{"formula": "Cs2BaSrBr6 (cesium barium strontium bromide)", "sg": "P2_1/c, #14", "xc": "an estimate of Ce³⁺'s light (PBEsol ΔSCF and a learned potential's force constants, scaled to measurement)", "estimated photon energy of 5d → 4f emission from trivalent cerium [eV]": 3.56}
{"formula": "ordered Hf0.75Zr0.25O2(11-1) slab", "sg": "P1, #1", "xc": "r2SCAN meta-GGA", "E_surf [J m-2]": 1.44}
{"formula": "SrGeO3", "sg": "P-1", "xc": "derived from the study of a defect (r²SCAN, against HSE06's band edges), and from the study of self-trapping (r²SCAN, with the carrier's self-interaction removed)", "reaction energy for replacement of a hole by a proton [eV]": -1.88}
{"formula": "In3As5O12", "sg": "I-43m, #217", "xc": "r2SCAN meta-GGA", "net magnetization [μ_B/atom]": 0.00}
{"formula": "KAl5Sb4Te2", "sg": "I-4m2, #119", "xc": "r²SCAN+rVV10", "cell volume per atom [Å³ per atom]": 30.5}
{"formula": "Cd(NH3)F2(02-21) slab", "sg": "R3m, #160", "xc": "r2SCAN meta-GGA", "remark": "perhaps lowered by a distortion", "E_surf [J m-2]": 0.27}
{"formula": "Sc2TeS", "sg": "R-3m", "case": "(10-14) surface", "xc": "r2SCAN meta-GGA", "workfunction [eV]": 3.00}
{"formula": "Ti18Mo6N23 (titanium molybdenum nitride)", "sg": "Pmmm, #47", "xc": "r2SCAN meta-GGA", "net magnetization [μ_B/atom]": 0.00}
{"formula": "Ba21OSe6S8F12", "sg": "Cm, #8", "xc": "r2SCAN meta-GGA", "bulk modulus [GPa]": 43}
{"formula": "Ti6Sn2C5 (titanium tin carbide)", "sg": "P-3m1, #164", "xc": "r2SCAN meta-GGA", "density ρ [g cm⁻³]": 5.86, "cohesive energy (E_coh) [eV atom⁻¹]": 6.42, "D(EF) [per eV per atom]": 0.175}
{"formula": "Ti4N5", "sg": "P-1", "xc": "r2SCAN meta-GGA", "density ρ [g cm⁻³]": 4.69, "cohesive energy (E_coh) [eV atom⁻¹]": 6.45, "D(EF) [per eV per atom]": 0.216}
{"formula": "MnVO3", "sg": "P-1", "xc": "r²SCAN+U", "net magnetization [μ_B/atom]": 0.00}